Calculated properties

* Mg3In2SnO8 (Cm), neutral Mg-on-In antisite (site 1 of 2), 28-atom cell: HSE06 calculated largest eigenvalue gap in the neighborhood of the Fermi level 2.568 eV, calculated electronic gap between occupied and empty levels 0.000 eV, net spin magnetic moment per cell 1 Bohr magnetons, largest atomic spin magnetic moment 0.273 Bohr magnetons
* InGaAl4P6 (indium gallium aluminum phosphide) (#156), neutral vacant phosphorus site (VP) (site 6 of 6), 36-atom simulation cell: HSEsol calculated largest eigenvalue gap in the neighborhood of the Fermi level 0.297 eV, calculated electronic gap between occupied and empty levels 0.000 eV, largest atomic spin magnetic moment 0.078 Bohr magnetons
* Ga2Al3P3Sb2 (Imm2): HSE06 calculated largest eigenvalue gap in the neighborhood of the Fermi level 1.475 eV, calculated electronic gap between occupied and empty levels 1.475 eV
* PbCo2F6 (P-31m): HSEsol calculated largest eigenvalue gap in the neighborhood of the Fermi level 4.656 eV, calculated electronic gap between occupied and empty levels 4.656 eV, largest atomic spin magnetic moment 2.773 Bohr magnetons
* HfSnS3Se (#2), nitrogen-on-sulfur substitution (NS) (site 1 of 3), 1 out of 12: HISS calculated largest eigenvalue gap in the neighborhood of the Fermi level 1.462 eV, calculated electronic gap between occupied and empty levels 1.462 eV, net spin magnetic moment per cell 1 Bohr magnetons, largest atomic spin magnetic moment 0.824 Bohr magnetons
* MgO2 (magnesium oxide) (#205), beryllium-on-oxygen substitution (BeO), 3.12% Be doping: PBEsol calculated largest eigenvalue gap in the neighborhood of the Fermi level 2.365 eV, calculated electronic gap between occupied and empty levels 2.365 eV; vs lab value: MgO2 (Pa-3): optical gap = 4.41 eV (nanostructure, UV-Vis absorption)
* Ag4CdGe2S7 (#9), tin-on-sulfur substitution (SnS) (site 7 of 7), 1 out of 14: mBJ calculated largest eigenvalue gap in the neighborhood of the Fermi level 1.199 eV, calculated electronic gap between occupied and empty levels 1.199 eV
* Mg2Cd3S4Te (#119), copper-on-magnesium substitution (CuMg), 10% Cu doping: DD-r2SCANH (remark: doubtful: the k-mesh, or the interpolation on it, may be too coarse) calculated largest eigenvalue gap in the neighborhood of the Fermi level 1.433 eV
* wolframite-type GaTaO4 (#13), lanthanum-on-tantalum substitution (LaTa), 1 out of 8: r2SCAN50 calculated largest eigenvalue gap in the neighborhood of the Fermi level 3.129 eV, calculated electronic gap between occupied and empty levels 2.958 eV, net spin magnetic moment per cell 2 Bohr magnetons, largest atomic spin magnetic moment 0.512 Bohr magnetons; vs lab value: undoped GaTaO4 (P2/c): band gap = 4.61 eV (powder, diffuse reflectance)
* Hg2Zn3S5 (mercury zinc sulfide) (#8), gallium-on-zinc substitution (GaZn) (site 3 of 3), 1 out of 9: r2SCAN calculated largest eigenvalue gap in the neighborhood of the Fermi level 1.017 eV, calculated electronic gap between occupied and empty levels 0.000 eV
* Cu2HgGeS2Se2 (C2), Te substituting for Se, 1 in 8: r2SCANh calculated largest eigenvalue gap in the neighborhood of the Fermi level 0.687 eV, calculated electronic gap between occupied and empty levels 0.687 eV
* Cs4Sb2O5 (Cm): DD-RSH-CAM calculated largest eigenvalue gap in the neighborhood of the Fermi level 5.333 eV, calculated electronic gap between occupied and empty levels 5.333 eV
* CuInTe2 (copper indium telluride) (#122), titanium-on-copper substitution (TiCu), 1 out of 8: r2SCANh (remark: doubtful: the moment doesn't fit the electron count, so bands are partly filled on this k-mesh) calculated largest eigenvalue gap in the neighborhood of the Fermi level 0.731 eV, calculated electronic gap between occupied and empty levels 0.000 eV, net spin magnetic moment per cell 2 Bohr magnetons, largest atomic spin magnetic moment 1.523 Bohr magnetons; vs lab value: undoped CuInTe2 (I-42d): band gap = 0.95 eV
* Ga5Al3P3As5 (P3m1): MS0 calculated largest eigenvalue gap in the neighborhood of the Fermi level 1.342 eV, calculated electronic gap between occupied and empty levels 1.342 eV
* perovskite BaSnO3, boron-on-tin substitution (BSn), 1 out of 8: HSE06 calculated largest eigenvalue gap in the neighborhood of the Fermi level 2.067 eV, calculated electronic gap between occupied and empty levels 0.000 eV, net spin magnetic moment per cell 1 Bohr magnetons, largest atomic spin magnetic moment 0.226 Bohr magnetons; vs lab value: undoped BaSnO3 (cubic perovskite, Pm-3m): band gap = 2.95 eV (single crystal, optical transmission)
* orthorhombic SiSe2 (Ibam), Mn substituting for Si, 1 in 12: DD-r2SCANH calculated largest eigenvalue gap in the neighborhood of the Fermi level 1.655 eV, calculated electronic gap between occupied and empty levels 1.439 eV, net spin magnetic moment per cell 3 Bohr magnetons, largest atomic spin magnetic moment 3.779 Bohr magnetons; vs lab value: undoped SiSe2 (phase not stated): band gap = 2.4 eV
* CdGaSbSe (#160), sulfur-on-antimony substitution (SSb), 1 out of 13: HSE06 calculated largest eigenvalue gap in the neighborhood of the Fermi level 0.786 eV, calculated electronic gap between occupied and empty levels 0.000 eV
* MgCd2HgTe4 (magnesium cadmium mercury telluride) (#6), neutral vacant tellurium site (VTe) (next to 3 Cd and 1 Mg), 32-atom simulation cell: sX-LDA calculated largest eigenvalue gap in the neighborhood of the Fermi level 1.226 eV, calculated electronic gap between occupied and empty levels 1.226 eV
* KLaTi2O6 (potassium lanthanum titanium oxide) (#123), neutral vacant titanium site (VTi), 40-atom simulation cell: HSE06 (remark: doubtful: a hybrid seldom loses a moment, so this one has probably kept a false state from its start) calculated largest eigenvalue gap in the neighborhood of the Fermi level 1.654 eV, calculated electronic gap between occupied and empty levels 0.000 eV, net spin magnetic moment per cell 0.000 Bohr magnetons, largest atomic spin magnetic moment 0.900 Bohr magnetons
* LiAgAl2S4 (lithium silver aluminum sulfide) (#121), neutral vacant sulfur site (VS), 40-atom simulation cell: r2SCAN calculated largest eigenvalue gap in the neighborhood of the Fermi level 2.089 eV, calculated electronic gap between occupied and empty levels 2.089 eV
* Cd9Se3Te5S (#157), dopants on nearby sites: r2SCAN calculated largest eigenvalue gap in the neighborhood of the Fermi level 0.695 eV, calculated electronic gap between occupied and empty levels 0.695 eV
* HfSnSSe3 (#156), neutral sulfur antisite on the selenium site (SSe) (site 1 of 6), 36-atom simulation cell: r2SCAN+D3(BJ) calculated largest eigenvalue gap in the neighborhood of the Fermi level 0.573 eV, calculated electronic gap between occupied and empty levels 0.573 eV
* InAlAsSb (#156), neutral arsenic antisite on the antimony site (AsSb) (next to 4 In), 32-atom simulation cell: r2SCAN50 calculated largest eigenvalue gap in the neighborhood of the Fermi level 2.463 eV, calculated electronic gap between occupied and empty levels 2.463 eV
* MgC2 (magnesium carbide) (#136), ruthenium-on-magnesium substitution (RuMg), 25% Ru doping: DD-r2SCANH (remark: doubtful: the moment doesn't fit the electron count, so bands are partly filled on this k-mesh) calculated largest eigenvalue gap in the neighborhood of the Fermi level 0.203 eV, calculated electronic gap between occupied and empty levels 0.000 eV, net spin magnetic moment per cell 0.667 Bohr magnetons, largest atomic spin magnetic moment 0.708 Bohr magnetons
* lithium niobate-type ZnGeO3, arsenic-on-germanium substitution (AsGe), 1 out of 8: PBEsol+D3(BJ) calculated largest eigenvalue gap in the neighborhood of the Fermi level 0.994 eV, calculated electronic gap between occupied and empty levels 0.000 eV
* Al6P2As3Sb (Pm), Si substituting for P (site 2 of 2), 1 in 8: v2-sregTM calculated largest eigenvalue gap in the neighborhood of the Fermi level 0.903 eV, calculated electronic gap between occupied and empty levels 0.000 eV
* Li2PtH6 (lithium platinum hydride) (#225), iron-on-platinum substitution (FePt), 1 out of 8: LDA calculated largest eigenvalue gap in the neighborhood of the Fermi level 1.857 eV, calculated electronic gap between occupied and empty levels 0.000 eV
* In4Al3P5Sb2 (#8), gallium-on-aluminum substitution (GaAl) (site 3 of 3), 11.1% Ga doping: HSE06 calculated largest eigenvalue gap in the neighborhood of the Fermi level 1.195 eV, calculated electronic gap between occupied and empty levels 1.195 eV
* Cd3Ga2GeO8 (#8), neutral gallium antisite on the cadmium site (GaCd) (site 1 of 3), 28-atom simulation cell: HSE06 calculated largest eigenvalue gap in the neighborhood of the Fermi level 1.872 eV, calculated electronic gap between occupied and empty levels 0.000 eV
* FrCdCl3 (francium cadmium chloride) (#194), selenium-on-chlorine substitution (SeCl), 1 out of 18: PBEsol calculated largest eigenvalue gap in the neighborhood of the Fermi level 2.584 eV, calculated electronic gap between occupied and empty levels 0.221 eV
* chalcopyrite ZnSnAs2 (#122): HSE06 calculated largest eigenvalue gap in the neighborhood of the Fermi level 0.670 eV, calculated electronic gap between occupied and empty levels 0.670 eV; vs lab value: band gap = 0.73 eV (chalcopyrite, 300 K)
* In2PAs (#9), neutral vacant phosphorus site (VP) (site 2 of 2), 32-atom simulation cell: HSE06 (remark: doubtful) calculated largest eigenvalue gap in the neighborhood of the Fermi level 0.614 eV